Computed values

compound & space group & case & expt. & theory & result \\
\hline
Sn$_2$GeGa & Cm & cell parameters taken from Sn$_2$GeSi & - & PBE+D3 & average DOS within approximately ±0.2 eV of the Fermi level 0.460 states/eV per atom; mean magnitude of the group velocity on the Fermi surface 9.284 10⁵ m/s \\
ordered Hf$_{0.5}$Zr$_{0.5}$S$_2$ & Pc & - & - & HSE06@PBE & computed direct band gap 2.374 eV \\
ordered Sc$_{0.75}$Ga$_{0.25}$N & P4/mmm & cell parameters taken from Sc$_3$InN$_4$ & - & GGA-PBEsol & computed E$_g$ 0.32 eV \\
K$_2$NaInAs$_2$ & Ibam & - & volume 29.26 Å³/atom (diffraction) & r²SCAN+D3(BJ) & atomic volume 28.4 Å³/atom \\